First-principles data

crystal & space group & observed & functional & result \\
\hline
trigonal CuCrS$_2$ & P3m1 & CuCrS2 (R3m): smallest direct gap 1.21 eV (nanostructure, UV-vis-NIR absorption) & r2SCAN+rVV10 & theoretical least direct gap 1.16 eV \\
monoclinic Mg$_2$HgZnSb$_4$ & Pc & - & DFT-HSE06 & theoretical least direct gap 0.97 eV \\
Cd2Te3O8 & C2/c & - & DFT-HSE06 & theoretical least direct gap 4.74 eV \\
monoclinic Cu$_2$CdSiSe$_3$S & Cm & - & DFT-HSE06 & theoretical least direct gap 1.68 eV \\
cubic Ca$_6$Sn$_2$NH & Fm$\bar{3}$m & - & DFT-HSE06 & theoretical least direct gap 0.99 eV \\
orthorhombic Ni$_4$Ta$_2$O$_9$ & Pbcn & - & r2SCAN+U & theoretical least direct gap 3.31 eV \\
monoclinic SrBi$_2$O$_4$ & C2/m & density 7.392 g/cm³ (from XRD lattice parameters) & r2SCANh & theoretical least direct gap 4.02 eV; density 7.12 g/cm³; energy above competing phases -30 meV/atom \\
hexagonal GdAu$_3$O$_6$ & P6$_3$/mmc & - & DFT-HSE06 & theoretical least direct gap 2.90 eV; theoretical band gap with spin-orbit coupling 2.88 eV \\
Mg6SeS5 & C2/m & - & DFT-HSE06 & theoretical least direct gap 3.63 eV; density 2.96 g/cm³; energy above competing phases 10 meV/atom \\
monoclinic Cs$_3$AsTe$_3$ & C2/c & - & DFT-HSE06 & theoretical least direct gap 1.48 eV \\
orthorhombic AlGe$_2$Si$_2$As & Imm2 & - & DFT-HSE06 & theoretical least direct gap 1.26 eV \\
CdGeS & Imm2 & - & DFT-HSE06 & theoretical least direct gap 0.77 eV \\
tetragonal NaInBr$_2$ & I4$_1$/amd & - & HSE06+D3 & theoretical least direct gap 2.25 eV; theoretical band gap with spin-orbit coupling 2.21 eV; density 4.05 g/cm³; energy above competing phases 70 meV/atom \\
hexagonal Tl$_2$Si$_2$O$_5$ & P6$_3$/mmc & - & DFT-HSE06 & theoretical least direct gap 4.07 eV; density 4.80 g/cm³; energy above competing phases 32 meV/atom \\
tetragonal InGa$_3$As$_4$ & I$\bar{4}$2m & In0.25Ga0.75As (alloy, F-43m): band gap 1.18 eV (film, strained on GaAs, optical measurement) & DFT-HSE06 & theoretical least direct gap 1.08 eV \\
monoclinic CsAuAl$_2$Te$_4$ & C2/c & - & DFT-HSE06 & theoretical least direct gap 2.37 eV \\
Gd3BiTi4O14 & P21 & - & r2SCAN+U & theoretical least direct gap 2.98 eV \\
rhombohedral V$_3$Mo$_7$Se$_{18}$ & R$\bar{3}$m & - & DFT-HSE06 & theoretical least direct gap 1.06 eV \\
orthorhombic RbBa$_2$GaSe$_4$ & Pnma & - & DFT-HSE06 & theoretical least direct gap 3.39 eV \\
monoclinic CaMnAlF$_7$ & P2/m & - & r2SCAN+U & theoretical least direct gap 5.02 eV \\
cubic La$_2$Pt$_2$O$_7$ & Fd$\bar{3}$m & - & DFT-HSE06 & theoretical least direct gap 2.92 eV \\
monoclinic Y$_4$Si$_3$H$_4$Br$_4$F$_{10}$ & C2/m & - & DFT-HSE06 & theoretical least direct gap 3.19 eV; theoretical band gap with spin-orbit coupling 3.05 eV \\
cubic WFeSi & F$\bar{4}$3m & - & DFT-HSE06 & theoretical least direct gap 1.43 eV; theoretical band gap with spin-orbit coupling 0.58 eV \\
tetragonal YTaRu$_4$Sn$_2$ & P4/mmm & - & DFT-HSE06 & theoretical least direct gap 0.45 eV \\